Crystal  Space group  Case  Theory  Remark  Cell volume per atom [Å3/atom]  observed
Cu2CdSiSe2Te2  C2  -1% uniaxial strain along [001]  DFT (PBEsol)  -  24.5  -
Nb4Co  No. 72  -  DFT (PBEsol)  -  16.4  -
CrPd3  No. 139  -  r2SCAN meta-GGA  -  14.9  -
Y2NBi  P4/nmm  -  r2SCAN meta-GGA  -  23.4  -
TaNbCo5Ni  No. 123  -  HSE06 hybrid DFT  -  11.6  -
BaAs  No. 187  -  DFT-LDA  -  34.0  -
magnesium metavanadate  No. 12  -  SCAN  doubtful: this method may have relaxed the cell to another structure than the given one  12.8  volume = 11.28 Å³/atom (diffraction)
W2S3Se  No. 8  -1.2% biaxial strain parallel to (100)  rev-vdW-DF2  -  18.4  -
TaTiSi4  No. 13  -0.75% biaxial strain parallel to (100)  HSE06 hybrid DFT  -  14.0  -
La2VNiO6  No. 148  +0.5% biaxial strain parallel to (0001)  DFT (PBEsol)  not the ground state  11.6  -
C2H6Hg  P21/c  at 0.5 GPa  r2SCAN+D3(BJ)  -  10.0  -
Mg2Ge2P3As  No. 5  P1 ordering, 67% unlike pairs  PET-MAD-S 1.6 (machine-learned potential)  -  22.8  -
Ge3Sn  Fm-3m  -  r2SCAN-L  -  21.2  -
LuGa3  No. 139  -  r2SCAN meta-GGA  -  18.6  LuGa3 (Pm-3m): volume = 18.11 Å³/atom (diffraction)
MnCo2B4  No. 71  -  DFT-LDA  -  7.3  -
Al3Ga2N5  No. 119  -  SevenNet-l3i5 (machine-learned potential)  -  11.1  -
ZrNbCAs  No. 164  P-3m1 ordering, 15% unlike pairs  PET-MAD-S 1.6 (machine-learned potential)  -  15.3  -
LaSnHfAs3  No. 11  -  DFT (PBEsol)  -  22.9  -
wurtzite-derived β-copper gallium oxide  -  -1.6% biaxial strain parallel to (010)  r2SCAN meta-GGA  -  11.7  unstrained CuGaO2 (Pna21): volume = 11.90 Å³/atom (293 K, diffraction)
Ti2SSeTe2  No. 160  -  BEEF-vdW  -  25.8  -
In3BNAs3  No. 8  -  PET-MAD-S 1.6 (machine-learned potential)  -  21.3  -
In4NPSb2  R3m  -1.5% biaxial strain in the (0001) plane  DFT-LDA  -  26.1  -
C17H10FN3O2  No. 2  at a pressure of 4.5 GPa  r2SCAN+D3(BJ)  doubtful: the cell isn't fully relaxed  8.1  C17H10FN3O2 (P-1) at ambient pressure: volume = 10.26 Å³/atom (293 K, diffraction)
AuInGeS4  No. 82  -  DFT (PBEsol)  -  23.3  -
Rb2CoF4  I4/mmm  -1% uniaxial strain along [110]  r2SCAN meta-GGA  -  16.5  -
Y2TaNbN4O2  No. 6  -  MACE-MPA-0 (machine-learned potential)  -  13.4  -
NaCl-type gallium telluride  -  -  PET-OMat-S (machine-learned potential)  -  26.0  GaTe (C2/m): volume = 29.94 Å³/atom (diffraction)
RePd4Ag  No. 47  -  r2SCAN meta-GGA  -  15.1  -
Lu2S3  Pnma  +2% uniaxial strain along [001]  r2SCAN meta-GGA  -  20.5  -
Pb3Zn3S2Se4  P-3m1  -  DFT-LDA  -  22.0  -
C4H20B4Cl2N2O6  P-1  at 3 GPa  HSE06+D3  -  8.0  -
VPd7  No. 139  -  r2SCAN meta-GGA  -  14.7  -